We ran DFT-r2SCAN on PdAuSn₈ in No. 21 (ε_[010] = +1.6%, uniaxial) and found that its density of states within about 0.2 eV of the Fermi level is 0.374 states/eV per atom, its energy relative to the unstrained cell is 0.606 meV/atom and its uniaxial stress, positive in tension is 0.395 GPa. When Nb3Cr2N5 in C2/m (+1.2% biaxial strain in the (100) plane) is calculated with DFT-PBE, the longest distance from N to its first shell of neighbours is 2.257 Å and the strain normal to the (100) plane is -0.979 %. When HfZrO4 in P-4m2 (+2.25% shear strain between [110] and [001]) is calculated with AM05 (remark: doubtful), the hole mass (harmonic mean over directions) is 1.201 m_e. In the lab, unstrained La2O3 (Ia-3) shows a volume of 18.62 Å³/atom (diffraction). We ran MACE-MPA-0 (machine-learned potential) on hexagonal La₂O₃ in No. 164 (ε_[1-100] = +1.5%, uniaxial) and found that its volume is 16.6 Å³ per atom.